Task: estimate the r2SCAN+SOC result for the (010) surface of AuSn4Sb3 in Pmn21 (8.0 Å film).
Answer: theoretical minimum direct band gap 0.486 eV

Task: estimate the HSE result for Lu substituting for Sr in orthorhombic SrSnO3 in Pnma (1 in 8).
Answer: theoretical largest spacing between adjacent energy levels near the Fermi level 3.284 eV and theoretical highest occupied to lowest unoccupied eigenvalue gap 0.000 eV
Experiment gives undoped SrSnO3 (Pnma) a band gap of 4.16 eV.

Task: estimate the rVV10 result for an ultrathin sheet of GeS in P3m1 (3 layers) (remark: doubtful).
Answer: valence band maximum below the vacuum level 6.28 eV
Experiment gives GeS (orthorhombic (GeS-type, Pnma)) an ionisation energy of 5.7 eV (photoemission).

Q: What does TASK give for L12 Pt₃Zr?
A: The electronic DOS in a window of about ±0.2 eV centered on the Fermi energy is 0.153 states/eV per atom and the Fermi-surface average of v_F is 4.013 10⁵ m/s.

Q: What does r²SCAN give for ZnRu₂O₆ in P4₂/mnm?
A: The cell volume per atom is 10.5 Å^3/atom.

Task: estimate the HISS result for Hg replacing Ga in GaCr₃N in R-3m (1 in 7) (remark: doubtful: the cell isn't fully relaxed).
Answer: electronic DOS in a window of about ±0.4 eV centered on the Fermi energy 0.488 states/eV per atom

Q: What does HSE give for Mo₄Ta₂B₃C in Amm2 (remark: doubtful: it includes the strain energy of another functional's geometry)?
A: The formation energy from the elements is -0.30 eV/atom.

Q: What does HSE give for In₂AuNi₂ in P4/mbm?
A: The electronic DOS in a window of about ±0.2 eV centered on the Fermi energy is 0.370 states/eV per atom.

Q: What does GGA-PBEsol give for the (100) surface of ScZrSi in P4/nmm (8.0 Å film)?
A: The electron work function is 3.42 eV.

Task: estimate the HSE result for a neutral Ga antisite on the As site in Al₄GaP₄As in R3m (70-atom cell).
Answer: theoretical largest spacing between adjacent energy levels near the Fermi level 0.771 eV and theoretical highest occupied to lowest unoccupied eigenvalue gap 0.000 eV

Q: What does PET-OMAD-S (machine-learned potential) give for CuAg₃ in P-6m2?
A: The B_0 is 121 GPa.

Q: What does HSE give for SnVBaF₆ in P1?
A: The theoretical largest spacing between adjacent energy levels near the Fermi level is 2.540 eV, the theoretical highest occupied to lowest unoccupied eigenvalue gap is 2.540 eV and the largest local spin magnetic moment μ_spin is 2.348 μ_B.

Task: estimate the PET-OMat-S (machine-learned potential) result for Hg₄CdSe₄Te in I-4m2.
Answer: formation energy from the elements -0.27 eV/atom

Task: estimate the r²SCAN result for a (001) slab of SnNiLaSi in Cmcm (8.6 Å film).
Answer: electronic DOS in a window of about ±0.2 eV centered on the Fermi energy 0.552 states/eV per atom

Task: estimate the SCAN result for Hf replacing Y (next to 12 Si) in PtY₂Si₃ in P6/mmm (1 in 8) (remark: doubtful: it includes the strain energy of another functional's geometry).
Answer: substitution energy 1.63 eV

Q: What does BLYP give for a (11-20) slab of ZrTi₂CrN₄ in R3m (6.1 Å film)?
A: The electronic DOS in a window of about ±0.2 eV centered on the Fermi energy is 0.486 states/eV per atom, the spin polarization near the Fermi level is 2.10 % and the largest local spin magnetic moment μ_spin is 2.540 μ_B.